Calculated properties

Q: What does DD-RSH-CAM with spin-orbit coupling give for Cs2 Li1 O4 V1 (Cmc21, #36)?
A: The theoretical band gap E_g is 8.14 eV.
When Cs2 Li1 O4 V1 (Cmc21) is measured, the band gap is 3.7 eV (orthorhombic Cmc21, powder, UV-vis-NIR diffuse reflectance).